Simulation summary

Formula & Symmetry & Case & Method & V/N [Å³/atom] & experiment \\
\hline
MoOSe & P4/nmm & - & r2SCAN & 15.6 & - \\
BaSrGe2O6 & P4/mmm & - & PBE+D3(BJ) & 12.1 & - \\
CdZnGeO4 & Imma & - & SevenNet-0 (machine-learned potential) & 12.2 & - \\
Ba2ZnGeO5 & Pmm2 & - & MACE-MPA-0 (machine-learned potential) & 16.3 & - \\
EuH2 & Pnma & - & PBEsol & 12.4 & volume 14.20 Å³/atom (diffraction) \\
SrCo2O3 & Cmmm & - & PBE & 13.4 & - \\
cubic CsPbBr3 & Pm-3m & +3% biaxial strain in the (111) plane & WC & 41.3 & unstrained CsPbBr3 (Pm-3m): volume 40.45 Å³/atom (diffraction) \\
ordered Sn0.125Ge0.875 & R3m & -1.5% biaxial strain in the (0001) plane & PBEsol & 23.7 & - \\
Ag2InN2I & I-4m2 & +0.5% biaxial strain in the (001) plane & PBEsol & 17.3 & - \\
CdGa2SnO6 & P-6m2 & - & SevenNet-l3i5 (machine-learned potential) & 13.2 & - \\
PbGeSiO6 & P2 & - & PBE & 18.2 & - \\
Hg3SSeTe & P3m1 & +1.6% biaxial strain in the (0001) plane & Stillinger-Weber (force field) & 29.2 & - \\
TeMoO6 & P4/mmm & at 2.5 GPa & r2SCAN & 13.3 & - \\
SnBi2Te4 & I-4m2 & at 2 GPa & PBE & 34.2 & - \\
ordered Si0.5Ge0.25Sn0.25 & P-4m2 & +0.5% biaxial strain in the (110) plane & LDA & 23.7 & - \\
SnSiGeAs4 & P2 & -1% biaxial strain in the (001) plane & PBE & 24.7 & - \\
Ba2PbO4 & Pbam & - & r²SCAN+D3(BJ) & 17.7 & Ba2PbO4 (I4/mmm): volume 17.53 Å³/atom (diffraction) \\
ordered Sn0.5Si0.5O2 & Cmmm & +1.5% biaxial strain in the (010) plane & PBEsol & 10.2 & - \\
V4Zn5 & I4/mmm & -1.6% biaxial strain in the (001) plane & PBEsol & 13.3 & unstrained V4Zn5 (I4/mmm): volume 14.22 Å³/atom (diffraction) \\
Ta3TiSi8 & C222 & +1.2% uniaxial strain along [010] & MACE-MPA-0 (machine-learned potential) & 14.5 & - \\
CrS2 & Fd-3m & +1.5% biaxial strain in the (001) plane & PET-OMat-S (machine-learned potential) & 18.1 & - \\
ordered In0.5Ga0.5N & P-4m2 & - & r2SCAN & 13.4 & - \\
La3TiSc2O9 & Cmmm & - & MACE-MPA-0 (machine-learned potential) & 13.1 & - \\
MgFe2O4 & I41/amd & +1.6% biaxial strain in the (100) plane & PBEsol & 10.7 & unstrained MgFe2O4 (P4122): volume 9.98 Å³/atom (diffraction) \\